We ran WC on a (110)-oriented Sn₅GaMg₄ surface (P4/mmm) (9.4 Å thick film) and found that its calculated band gap is 0.00 eV.
When a neutral vacant Sn site in SnNiTe₄ (P2/m) (24 atoms per supercell) is calculated with DFT (PBEsol), the mean outward displacement of first-shell atoms from the defect site is -0.067 Å and the largest displacement of a host atom is 0.242 Å.
We ran r2SCAN meta-GGA on La₂AsTe (P4/mmm) and found that its formation energy per atom is -1.84 eV/atom.
We ran DFT (PBEsol) on the (100) surface of NbWGe4 (C2/m) (12.5 Å film) and found that its work function is 4.26 eV.
When the (101) surface of WPt5Cu4 (P4/mmm) (10.9 Å film) is calculated with r2SCAN+SOC (remark: doubtful: it includes the strain energy of another functional's geometry), the surface energy is 2.16 J m-2.
We ran HSE06 hybrid DFT on a slab cut parallel to the (110) plane of Pt₂YCa (thickness: approx. 10 Å, indexing: ordered cell) and found that its work function is 3.13 eV.
We ran HSE06+D3(BJ) on GaS (C2/m) and found that its calculated band gap is 2.41 eV. In experiments on GaS (phase not stated), the band gap is 2.5 eV (indirect, bulk).
When Sn substituting for Al (site 1 of 4) in InAl4P2As3 (Imm2) (1 in 12) is calculated with MACE-MPA-0 (machine-learned potential), the substitutional energy is 1.22 eV.
We ran PBEsol+DMFT on the (10-10) surface of Mo2Zn (P-3m1) (7.7 Å film) and found that its calculated band gap is 0.00 eV.
When a (100)-oriented Hg₄MgSTe₄ surface (I4̄m2) (6.8 Å thick film) is calculated with HSE06 hybrid DFT, the calculated lowest direct band-gap energy E_dir is 1.327 eV.
We ran r2SCAN meta-GGA on La₄SbSe₃ (I4/mmm) and found that its unit-cell edge length a is 6.238 Å and its c lattice constant is 12.45 Å.
When cubic Hf3N4 (I-43d) is calculated with r2SCAN meta-GGA, the unit-cell edge length a is 6.708 Å. In experiments on Hf3N4 (I-43d), a = 6.701 Å (powder X-ray diffraction).